Computed values

At the SevenNet-l3i5 (machine-learned potential) level, cubic NaAg3HfTe4 in P-43m, #215 (remark: without LO-TO splitting) shows a highest zone-center phonon frequency of 185 cm⁻¹.

According to DFT-PBEsol, tetragonal AuIn3P2Te2 in P-4m2, #115 (remark: without LO-TO splitting) has a highest zone-center phonon frequency of 298 cm⁻¹.

According to SevenNet-l3i5 (machine-learned potential), Pt5Cu in Cmmm (remark: without LO-TO splitting) has a highest zone-center phonon frequency of 160 cm⁻¹.

At the PET-OMat-S (machine-learned potential) level, Zn2Sn2As3P in C2 (remark: without LO-TO splitting) shows a highest zone-center phonon frequency of 305 cm⁻¹.

At the r2SCAN+D3(BJ) level, orthorhombic carbon dioxide in Pnma, #62 (pressure: 3 GPa) (remark: without LO-TO splitting) shows a highest zone-center phonon frequency of 2433 cm⁻¹. In experiments on CO2 (alpha-CO2 (cubic), Pa-3), the highest zone-centre phonon is 2344 cm⁻¹ (film, 65 K, infrared transmission spectroscopy).

At the PET-MAD-S 1.6 (machine-learned potential) level, orthorhombic SrGaF5 in Immm, #71 (remark: without LO-TO splitting) shows a highest zone-center phonon frequency of 575 cm⁻¹.

According to DFT-PBEsol, KNbS2 in P-6m2 (remark: without LO-TO splitting) has a highest zone-center phonon frequency of 412 cm⁻¹.

At the DFT-PBEsol level, tetragonal Mn2AlGa in P4/mmm, #123 (remark: without LO-TO splitting) shows a highest zone-center phonon frequency of 338 cm⁻¹.